Compound  Symmetry  Case  observed  Functional  Remark  Result
BBaFO3Zn  P-6  (11-20) in-plane biaxial strain of +2%  -  r2SCAN  -  lowest zone-centre optic mode frequency (negative when imaginary) 107.0 1/cm; average electronic part of the relative permittivity 2.877; static refractive index n(0) averaged over directions 1.696
Cd2MgSSe2  P3m1  -  -  HSE06  -  V/N 26.9 A^3/atom
AlGeSrZn2  I4mm  -  -  HISS  -  calculated band gap 0.00 eV
MnO4Sr2  I4/mmm  (100) in-plane biaxial strain of +2.4%  unstrained MnO4Sr2 (I4/mmm): volume 12.80 Å³/atom (diffraction)  r2SCAN  not the ground state  V/N 13.3 A^3/atom
Ni5Ti  Cmmm  -3% uniaxial deformation along [001], cell otherwise fixed  -  PBEsol  -  calculated band gap 0.00 eV
Ir2NiW  I4/mmm  -  -  PBEsol  -  V/N 13.6 A^3/atom
Ba2O3Sr  Cmcm  -  -  r²SCAN+D3(BJ)  -  formation energy -2.84 eV/atom
rhombohedral lanthanum iron oxide  -  (0001) in-plane biaxial strain of -1.2%  LaFeO3 (Pnma): highest zone-centre phonon 642 cm⁻¹ (at 80 K, by Raman scattering, on a powder)  PBEsol  doubtful; without LO-TO splitting  maximum zone-center phonon frequency (no LO-TO splitting) 613 1/cm